In experiments on unstrained HfSe2 (P-3m1), a = 3.742, c = 6.153 Å (powder X-ray diffraction) and the density is 7.46 g/cm³. With PBE+D3(BJ), we obtain for CdI2-type HfSe2 (-1.5% isotropic strain within the (0001) plane) a unit-cell parameter a of 3.658 Å, a length of lattice vector c of 6.115 Å, a density ρ of 7.886 g/cm³, a mean NN distance of 2.655 Å, a minimum first-shell coordination distance d_min of Hf of 2.655 Å and a largest Hf–ligand distance in the first coordination shell of 2.655 Å.